DFT results

Formula	Space group	Case	measured	Method	Remark	Result
rock-salt CdO	-	(001) biaxial strain, ε = +2%	unstrained CdO (Fm-3m): optical gap 2.1 eV (mostly optical data, may exceed electronic gap)	LDA	-	calculated band gap 0.00 eV
trigonal In6P3BiSb2	P3m1, trigonal	-	-	LDA	-	cell volume per atom 29.4 Å³/atom
Ta4RuAu	P4/mmm	-	-	AM05	-	calculated band gap 0.00 eV
hexagonal SrHfO3	P63/mmc, hexagonal	-	-	GGA-PBEsol	-	electron effective mass m* 0.56 m0
monoclinic In3Ga5As7Sb	Pm, monoclinic	in the In3Ga5P7Sb lattice	-	HSE	-	calculated band gap 0.35 eV
cubic ZrMn2	Fd-3m, cubic	-	-	MS2	-	mean density of states in a window of roughly ±0.2 eV centred on E_F 0.488 states/eV per atom; DOS spin polarization near E_F -13.96 %; largest on-site spin moment 1.019 μB
monoclinic In2WO6	C2/m, monoclinic	in the Bi2WO6 lattice	-	HSE	-	calculated lowest direct bandgap 2.474 eV
trigonal K2AlF6	P-3m1, trigonal	at p = 5 GPa	-	r²SCAN	-	mean density of states in a window of roughly ±0.2 eV centred on E_F 1.362 states/eV per atom
monoclinic VSn2Se6	C2/m, monoclinic	+2% [010] uniaxial strain	-	HSE06+D3(BJ)	doubtful: the k-mesh, or the interpolation on it, may be too coarse	total magnetic moment per atom 0.13 μB per atom
tetragonal Mg2CuAlSe4	I-42m, tetragonal	-	-	GGA-PBEsol	-	elastic constant C13 50.08 GPa; elastic constant C33 78.21 GPa; elastic constant C44 25.02 GPa; VRH Poisson's ratio 0.349; aggregate compressional wave velocity V_P 4.599 km/s; transverse wave speed c_T in a polycrystalline solid 2.214 km/s
tetragonal TaMnNi6	P4/mmm, tetragonal	-	-	GGA-PBEsol	-	E_f -0.24 eV/atom
Sn2SeTe	-	2D sheet, biaxial in-plane strain ε = -1.2%	-	HSE12	-	ionization potential (IP) 4.09 eV
IrGe4	P3121	-	-	LDA	-	mean density of states in a window of roughly ±0.4 eV centred on E_F 0.242 states/eV per atom
rhombohedral Pt6Ga8Si	R-3, rhombohedral	-	-	r2SCAN+rVV10	-	mean density of states in a window of roughly ±0.4 eV centred on E_F 0.202 states/eV per atom
ilmenite NiTiO3	-	+2% [0001] uniaxial strain	unstrained NiTiO3 (R-3): ordered moment 2.3 μB (for Ni, neutron diffraction)	r2SCANh	-	largest on-site spin moment 1.710 μB
MgSc2O	R-3m	-	-	BLYP	-	mean density of states in a window of roughly ±0.2 eV centred on E_F 0.704 states/eV per atom; average Fermi velocity 2.529 10⁵ m/s
TiTa4	Fmmm	-	-	r²SCAN	-	unit-cell parameter a 3.311 angstrom; unit cell dimension b 4.637 angstrom; c lattice constant 23.33 angstrom; crystallographic density D_x 14.31 g/cm3; average nearest-neighbour interatomic distance 2.848 angstrom
triclinic C8H12O4	P-1, triclinic	at p = 8 GPa	C8H12O4 (P-1) at ambient pressure: volume 8.54 Å³/atom (298 K, diffraction)	rVV10	-	cell volume per atom 6.5 Å³/atom
tetragonal Ti2RuNi2Pt5	P4/mmm, tetragonal	-	-	GGA-PBEsol	-	total magnetic moment per atom 0.07 μB per atom
monoclinic VAu4	C2/m, monoclinic	applied [010]–[100] shear of +1.2%	-	r²SCAN	-	calculated band gap 0.00 eV
orthorhombic B4BiAsSb2	Amm2, orthorhombic	(001) biaxial strain, ε = -1.6%	-	HSE	-	photon energy at which the absorption coefficient reaches 10 μm⁻¹ 3.349 eV; optical reflectivity at a wavelength of 589 nm 29.06 %; refractive index at 589 nm 3.339; extinction coefficient at 589 nm 0.021; refractive index at 193 nm 2.525; extinction coefficient at 193 nm 3.272
triclinic C10H8FNO2S	P-1, triclinic	-	-	mBEEF	doubtful	electron effective mass m* 4.79 m0
monoclinic ScTiCu2Si2	P21/m, monoclinic	in the ZrScCu2Si2 lattice	-	r²SCAN	-	average nearest-neighbour interatomic distance 2.506 angstrom; average of the 16 shortest interatomic distances from the Ti site 3.001 angstrom
cubic Fe13Ge3	Pm-3m, cubic	+0.75% [110] uniaxial strain	-	r²SCAN	-	cell volume per atom 12.0 Å³/atom